Calculated properties

Crystal; Symmetry; Case; lab value; Functional; Remark; Result
AuSbF2Br2; P4mm; -; -; PBE+D3(BJ); -; volume 21 A^3/atom
Cd3Mo; Pm-3m; -; -; DFT (PBE); -; compression modulus 103 GPa
Ga2PAs; Cm; under biaxial strain of +4.5% in the (001) plane, other dimensions fixed; GaP0.5As0.5 (alloy, F-43m): smallest direct gap 2.04 eV (polycrystal, 1e+17 carriers per cm³, 300 K, electroreflectance); HSE06@PBE; -; computed min. direct gap 0.549 eV
GeSi3O8; P2/m; uniaxial strain ε = +2% along [100]; -; rigid-ion Morse (force field); -; "strain energy per atom 3.679 meV/atom; uniaxial stress (tension positive) 6.712 GPa"
InLiO2; P41212; -; InLiO2 (tetragonal, I41/amd): band gap 4.0 eV (powder, UV-vis diffuse reflectance); DFT-LDA; -; computed bandgap energy 1.7 eV
NbVAs2Cl2; P2/m; biaxial ε∥ = +1%, (010) plane; -; DFT (r2SCAN); -; net magnetic moment μ 0.0 μB/atom
Cr6Ru4Ni2B; Fd-3m; -; -; DFT (PBE); -; volume 12 A^3/atom
GaBPAs; R3m; -; -; PET-MAD-S 1.6 (machine-learned potential); without LO-TO splitting; highest Γ-point phonon frequency 664 cm-1
WZ InP; -; -; "InP (F-43m): microindentation hardness 4.1 GPa, longitudinal speed of sound 5.13 km/s, Debye temperature 425 K (quoted as acoustic-phonon Debye temperature, approximate); InP (zincblende, F-43m): Poisson's ratio 0.369 (single crystal, 300 K, stress and transverse strain within {111} plane, from measured elastic constants, ultrasonic wave velocities), transverse speed of sound 3.103 km/s (300 K, one of two shear modes)"; MACE-MPA-0+D3(BJ) (machine-learned potential); -; "elastic modulus C44 25.90 GPa; Poisson's ratio (Voigt–Reuss–Hill average) 0.320; Vickers hardness (empirical model) 4.221 GPa; aggregate compressional wave velocity VP 4.752 km/s; polycrystalline shear wave velocity 2.445 km/s; elastic Debye temperature θD 275.6 K"
GaInAs2; P3m1; on the lattice of GaInP2; -; DFT-LDA; -; frequency of the lowest Γ-point optical mode (negative values denote imaginary frequencies) 14.68 cm-1
TiHf3O8; P-4m2; at a pressure of 12 GPa; -; AM05; -; computed min. direct gap 2.371 eV
NbZr2HfO8; Pmm2; -; -; DFT (r2SCAN); -; average DOS within approximately ±0.4 eV of the Fermi level 0.255 states/eV per atom
AlSc4N5; C2/m; biaxial ε∥ = +1.5%, (010) plane; -; DFT (PBE); -; "longest Al–neighbour distance in the first coordination sphere 2.221 Å; lattice strain perpendicular to the (010) planes -0.644 %"
MoCo; Pm-3m; -; -; PET-OMat-S (machine-learned potential); without LO-TO splitting; highest Γ-point phonon frequency 110 cm-1
In2TaScAs2; F222; -; -; PET-OMAD-S (machine-learned potential); -; volume 19 A^3/atom
In2Zn3Pt3; Pmm2; -; -; PET-OMAD-S (machine-learned potential); without LO-TO splitting; highest Γ-point phonon frequency 218 cm-1
BaPbSn2O6; P4/mmm; -; -; DFT (r2SCAN); doubtful; hole effective mass mh* harmonically averaged over directions 1.446 m0
InGaAlN3; P3m1; -; -; DFT (PBE); doubtful; static dielectric constant 12
ScGaN2O8; P-4; -; -; DFT (r2SCAN); -; formation energy from the elements -1.0 eV atom⁻¹
Si; Pm-3m; starting from the Pm-3m structure; Si (Fd-3m): volume 20.02 Å³/atom (diffraction); rev-vdW-DF2; -; volume 16 A^3/atom
Si4C3; R-3m; -; -; AM05; -; average DOS within approximately ±0.2 eV of the Fermi level 0.205 states/eV per atom
CuRh; P-6m2; -; -; DFT (PBEsol); -; formation energy from the elements 0.1 eV atom⁻¹
Tl2Mn2O5; Cmc21; -; -; PBE+U; -; formation energy from the elements -1.4 eV atom⁻¹
Hf3V2Te10; P-3m1; -; -; PBE+D3(BJ); -; "calculated density 8.031 g/cm³; nearest-neighbor distance averaged over all atoms 2.798 Å; length of lattice vector a 3.778 Å; c 32.01 Å; average Te-site bond length (3 nearest neighbors) 2.798 Å"